Computed values

## Al₂FeHgRh₄ (space group No. 123)
HSE06 results
volume: 14 Å³ per atom

## Mn2Co3PtNi2 (space group Pmm2)
MACE-MPA-0 (machine-learned potential) results
volume: 12 Å³ per atom

## Hf5BSn3 (space group P63/mcm)
PBEsol results
volume: 19 Å³ per atom

## FeHgO (space group C2/m), no spin
PBEsol results
volume: 16 Å³ per atom

## Hf2PtGe (space group P21/m)
PET-OMat-S (machine-learned potential) results
volume: 19 Å³ per atom

## ScV₂ (space group No. 191), (0001) in-plane biaxial strain of +2%
LDA results
volume: 16 Å³ per atom

## AuNaSe₂Te (space group No. 15)
PET-OMat-S+D3(BJ) (machine-learned potential) results
volume: 26 Å³ per atom

## Cs2AgBiBr6 (space group Fm-3m)
PBEsol+D3(BJ) results
volume: 34 Å³ per atom

## hexagonal lithium iodate, +1% [0001] uniaxial strain
LDA results
volume: 12 Å³ per atom
expt.: unstrained LiIO3 (P63): volume = 13.44 Å³/atom (diffraction)

## AlO₄W (space group No. 113)
r2SCAN results
volume: 10 Å³ per atom
expt.: AlO4W (C2/m): volume = 9.78 Å³/atom (diffraction)

## Ga5As4Sb (space group R-3m)
PET-OMAD-S (machine-learned potential) results
volume: 20 Å³ per atom

## Hf₂IrO₈Ti (space group No. 12), (001) in-plane biaxial strain of -3%
MACE-MPA-0 (machine-learned potential) results
volume: 12 Å³ per atom

## Cr₂Fe₂Ni₃Pt (space group No. 107)
PBEsol results
volume: 11 Å³ per atom

## Na4CuP2 (space group R-3m)
MACE-MPA-0 (machine-learned potential) results
volume: 25 Å³ per atom

## NiRu2Ge2 (space group P4/mbm), at 5 GPa
GAM results
volume: 14 Å³ per atom

## osmium tetroxide (space group No. 121), at 1 GPa
r²SCAN+D3(BJ) results
volume: 15 Å³ per atom
expt.: OsO4 (C2) at ambient pressure: volume = 16.43 Å³/atom (diffraction)

## CaSe₂ (space group No. 58)
PBEsol results
volume: 28 Å³ per atom

## C₁₆H₆Cl₂N₄ (space group No. 14), at 2 GPa
rVV10 results
volume: 10 Å³ per atom
expt.: C16H6Cl2N4 (P21/c) at ambient pressure: volume = 11.69 Å³/atom (296 K, diffraction)

## NiRh₄Sn₃Sr₂ (space group No. 115)
PBEsol results
volume: 21 Å³ per atom

## La₂Mn₄Sn₄Y (space group No. 71), at 4 GPa
r2SCAN results
remark: not the ground state
volume: 23 Å³ per atom

## Co₃NiPd₄ (space group No. 25), +0.5% [010] uniaxial strain
EAM (force field) results
volume: 13 Å³ per atom

## CoCr₈ (space group No. 139), -2.4% [100] uniaxial strain
SevenNet-l3i5 (machine-learned potential) results
volume: 11 Å³ per atom

## GePdTi (space group No. 189)
r²SCAN+SOC results
volume: 16 Å³ per atom
expt.: volume = 15.52 Å³/atom (293 K, diffraction)

## AgCl₆Fr₂ (space group No. 225), at 4.5 GPa
PET-MAD-S 1.6 (machine-learned potential) results
volume: 26 Å³ per atom